Calculated properties

When hexagonal La2CoNi7Zn2 (space group P-6m2, no. 187) (under biaxial strain of +2% in the (0001) plane) is calculated with PBEsol, the a-axis lattice constant is 5.137 Å, the cell length c is 7.674 Å, the density ρ is 8.316 g/cc, the mean NN distance is 2.500 Å, the d_min(Zn–first shell) is 2.439 Å and the maximum first-shell bond length around zinc is 2.456 Å.
When Na3AgO (space group Pm-3m) (-0.8% biaxial strain in the (001) plane) is calculated with LDA, the E_strain is 0.699 meV per atom and the ⟨σ_∥⟩ (tension positive) is -0.689 GPa.
When NaAgCl2 (space group P4/mmm) is calculated with r²SCAN, the E_form is -1.36 eV atom⁻¹.
We ran PBE on V2S5 (space group P2/m) (at 1.5 GPa) and found that its N(E) within ~0.2 eV of E_F is 0.512 states/eV per atom, its spin polarization ratio near the Fermi energy is 15.45 %, its largest local magnetic moment (spin contribution) is 0.604 μB and its ΔH relative to I4/mmm is -121.5 meV per atom.
When Cr3Si (space group Pm-3n) (-2.4% biaxial strain in the (111) plane) is calculated with PBE, the a-axis lattice constant is 4.471 Å, the density ρ is 6.849 g/cc, the mean NN distance is 2.295 Å, the d_min(Cr–first shell) is 2.235 Å, the maximum first-shell bond length around chromium is 2.803 Å and the lattice strain perpendicular to the (111) planes is 1.743 %. In the lab, unstrained Cr3Si (Pm-3n) shows a = 4.56 Å and a density of 6.4 g/cm³.
We ran PBEsol on IrNiGeSi (space group Pm) and found that its average distance from the Ir site to its 10 nearest neighbors is 2.609 Å.
When orthorhombic Tm4Ni2C5 (space group Pmm2, no. 25) is calculated with PBE, the a-axis lattice constant is 3.563 Å, the lattice parameter b is 11.48 Å and the cell length c is 3.659 Å.
When MgAl2SiO6 (space group P-3m1) (-3% biaxial strain in the (0001) plane) is calculated with LDA (VWN), the harmonic average of the effective mass of holes over crystal directions is 1.173 m₀.
We ran PBEsol on RuCo2Si6 (space group P-3m1) (+1.5% uniaxial strain along [0001]) and found that its a-axis lattice constant is 3.751 Å, its cell length c is 9.799 Å, its density ρ is 5.387 g/cc, its mean NN distance is 2.295 Å, its d_min(Ru–first shell) is 2.428 Å and its maximum first-shell bond length around ruthenium is 2.541 Å.
We ran vdW-DF-cx on hexagonal VTaSe4 (space group P-6m2, no. 187) (spin-unpolarized) (remark: doubtful) and found that its N(E) within ~0.4 eV of E_F is 0.734 states/eV per atom.
When FeCo2Ni (space group P4/mmm) (+1% uniaxial strain along [100]) is calculated with RPBE, the magnetization M is 1.58 μB/atom.
When rhombohedral LuIn2GaO6 (space group R3, no. 146) is calculated with PBE (remark: doubtful), the E_form is -2.05 eV atom⁻¹.